At the LDA level, L10 IrNb shows an elastic stiffness c13 of 238.8 GPa, an elastic stiffness c33 of 492.8 GPa, an elastic stiffness c44 of 158.2 GPa, a νH of 0.327, a polycrystalline P-wave velocity of 5.446 km s⁻¹ and a transverse elastic wave velocity in the polycrystal of 2.760 km s⁻¹.
At the HSE12s level, rhombohedral Cd2SSe [R-3m, rhombohedral] (+1.5% shear strain between [1-100] and [11-20]) shows a calculated lowest direct bandgap of 0.867 eV.
At the r2SCAN level, orthorhombic Ni2SbPO8 [Imm2, orthorhombic] shows a formation enthalpy of -1.4 eV/atom.
At the HISS level, orthorhombic Ta3VIr2 intermetallic [Fmm2, orthorhombic] (on the lattice of Ta3VCo2) shows a calculated E_gap of 0.0 eV.
According to PET-OMAD-S (machine-learned potential), BaCaHg2As2 [P-3m1] has a lowest ω_opt(Γ) (< 0 if imaginary) of 41.62 cm⁻¹.
At the r²SCAN+SOC level, cubic iron platinum [Pm-3m, cubic] (remark: not the ground state) shows a net magnetization of 1.8 Bohr magnetons per atom. Experimentally, FePt (P4/mmm) has a saturation moment per atom of 1.7 μB (magnetization).
According to SevenNet-0 (machine-learned potential), monoclinic Sn5C4Si [Cm, monoclinic] has a lowest ω_opt(Γ) (< 0 if imaginary) of 45.52 cm⁻¹.
According to r2SCAN, rhombohedral SrBaSeTe [R3m, rhombohedral] has a volume of 37 Å3/atom.
According to HSE06, rhombohedral platinum nickel germanide PtNi2Ge4 [R-3m, rhombohedral] (+2.4% biaxial strain in the (0001) plane) has a volume of 16 Å3/atom.
According to PBEsol, Mg6SnSiNF [F-43m] has a formation enthalpy of -0.7 eV/atom.
At the rev-vdW-DF2 level, trigonal Al6Te2Se3S [P3m1, trigonal] shows a bulk elastic modulus of 29 GPa.
At the rVV10 level, orthorhombic carbon ditelluride [Pbcn, orthorhombic] (remark: doubtful) shows a harmonic mean of the directional hole effective masses of 0.299 m_0.